Q: What does HSE06@PBE give for a (001) slab of Pb<sub>2</sub>SeTe (P-1) (film 7.3 angstroms in thickness)?
A: The electron affinity is 3.74 eV.

When InSe (layered, R3m) is measured, the electron affinity is 4.45 eV (few layers).
Task: estimate the PBE+D3(BJ) result for a sheet of γ-indium monoselenide (R3m) (2-layer).
Answer: electron affinity 4.59 eV

Task: estimate the DFT-LDA result for a (111) slab of diamond (carbon) (10.3-Å-thick slab passivated with hydrogen).
Answer: electron affinity 1.00 eV

Task: estimate the PBE+rVV10L result for a (001) slab of BC8 silicon (6.7-Å-thick slab passivated with hydrogen).
Answer: electron affinity 3.64 eV